## Si2Ge2SSe7 in Cm
vdW-DF-cx results
atomic volume: 22.0 Å³ per atom

## YScSi2O7 in C2, +1.2% biaxial strain in the (001) plane
r²SCAN results
remark: doubtful
directionally averaged hole effective mass (harmonic mean): 2.222 m_e

## trigonal S4Se4TaW3 in P3m1
PET-MAD-S 1.6 (machine-learned potential) results
remark: doubtful: it includes the strain energy of another functional's geometry
formation enthalpy: -0.82 eV per atom

## trigonal CdMg3S3Se3Zn2 in P31m, -2.4% uniaxial strain along [0001]
PBEsol results
directionally averaged hole effective mass (harmonic mean): 0.347 m_e
elastic strain energy: 2.697 meV atom⁻¹
tension-positive uniaxial stress: -1.493 GPa

## monoclinic GeO8Ti3 in Cm, +3% biaxial strain in the (100) plane
PBEsol results
maximum distance from Ti to its first-shell neighbors: 1.997 Å
strain along the (100) plane normal: -3.594 %

## La2BiAlO6 in P4/mmm
PBE results
remark: doubtful: it includes the strain energy of another functional's geometry
formation enthalpy: -2.30 eV per atom

## zinc-blende GaN in F-43m
HSE06 results
computed direct gap E_g,dir: 2.775 eV
experimental value: band gap = 3.3 eV (zincblende, low temperature)

## trigonal GaGeHSr in P3m1
PBEsol results
remark: doubtful
nearest-neighbor distance averaged over all atoms: 2.110 Å
mean distance between the Ga site and its first-shell neighbors: 1.744 Å

## tetragonal SSiZr in P4/nmm
MACE-MPA-0 (machine-learned potential) results
atomic volume: 16.8 Å³ per atom
experimental value: volume = 16.95 Å³/atom (diffraction)

## trigonal O5Pb2SnZn in P3m1, -0.8% biaxial strain in the (0001) plane
rev-vdW-DF2 results
atomic volume: 15.9 Å³ per atom

## tetragonal ordered W0.75Mo0.25O3 in P4/mmm
PBEsol results
atomic volume: 13.8 Å³ per atom

## CrAu4 in I4/m, spins alternating (101) planes
PBEsol results
remark: doubtful: it includes the strain energy of another functional's geometry
ΔE vs. ferromagnetic start: -10.99 meV per Cr atom

## cubic Ag2InTm in Fm-3m
PBEsol results
formation enthalpy: -0.34 eV per atom

## rutile O2Ti in P4_2/mnm, -1% uniaxial strain along [001]
PBEsol results
elastic strain energy: 1.293 meV atom⁻¹
tension-positive uniaxial stress: -3.945 GPa

## cubic ClTl in F-43m
LDA results
E − E_rocksalt: 158.6 meV atom⁻¹

## trigonal Mn5Nb5Si6 in P31m, at 2 GPa
r²SCAN results
N(E) within ~0.4 eV of E_F: 0.536 states/eV per atom
spin polarization near the Fermi level: -5.38 %
largest on-site spin moment: 3.540 Bohr magnetons

## orthorhombic ordered Mg0.5Zn0.5Ge2O5 in Amm2
r²SCAN results
compression modulus: 193 GPa

## α-quartz O2Si, +1% biaxial strain in the (0001) plane
PBEsol results
lowest q = 0 optical phonon frequency ν_opt (minus sign if imaginary): 115.2 cm-1
average electronic part of the relative permittivity: 2.455
experimental value: unstrained O2Si (α-quartz, P3121): electronic permittivity = 2.4

## tetragonal ordered Sc0.5Al0.5N in P4/mmm, +4.5% shear strain between [100] and [001]
r²SCAN results
nearest-neighbor distance averaged over all atoms: 2.153 Å
minimum distance from Sc to its nearest neighbors: 2.153 Å
maximum distance from Sc to its first-shell neighbors: 2.160 Å

## trigonal BiGaO4 in P3_121, +3% biaxial strain in the (0001) plane
PBE results
strain along the (0001) plane normal: -1.355 %

## cubic Ag3Fe in Pm-3m, on the lattice of AlAg3
LDA results
net spin moment: 0.73 μB per atom

## orthorhombic Cl4CuRb2 in Cmce
SevenNet-0 (machine-learned potential) results
atomic volume: 29.7 Å³ per atom
experimental value: volume = 28.70 Å³/atom (diffraction)

## trigonal CaMn2P2 in P-3m1, spins ferromagnetic
PBE results
net spin moment: 0.69 μB per atom

## tetragonal Ba3Bi3Ca2 in P-4m2
PBE results
unit-cell edge length a: 4.941 Å
c-axis lattice parameter: 13.73 Å
density ρ: 5.543 g/cm^3
nearest-neighbor distance averaged over all atoms: 3.528 Å

## FeNi2Pt in Pmmm
PET-OMat-S (machine-learned potential) results
lowest q = 0 optical phonon frequency ν_opt (minus sign if imaginary): 113.2 cm-1

## hexagonal NbS4Sn in P-6m2
optB88-vdW results
formation enthalpy: -0.71 eV per atom

## hexagonal NiSi in P6_3/mmc
r²SCAN results
N(E) within ~0.2 eV of E_F: 0.424 states/eV per atom
Fermi-surface average of v_F: 7.291 10⁵ m/s

## monoclinic HfPtS4 in C2/m
rev-vdW-DF2 results
computed bandgap energy: 0.48 eV

## CSi11 in Cm
PET-MAD-S 1.6 (machine-learned potential) results
atomic volume: 18.2 Å³ per atom

## L12 Co3Ta, +3% biaxial strain in the (111) plane
PBEsol results
N(E) within ~0.2 eV of E_F: 1.101 states/eV per atom
Fermi-surface average of v_F: 2.331 10⁵ m/s
average of the two in-plane principal stresses (tension taken as positive): 15.00 GPa

## trigonal ordered Cd0.5Zn0.5Se0.5Te0.5 in P3m1, -4.5% uniaxial strain along [1-100]
GW (G₀W₀@PBEsol) results
computed direct gap E_g,dir: 1.079 eV

## low-cristobalite AlO4P in C222_1
PBE results
atomic volume: 15.8 Å³ per atom
experimental value: AlO4P (P3121): volume = 12.86 Å³/atom (diffraction)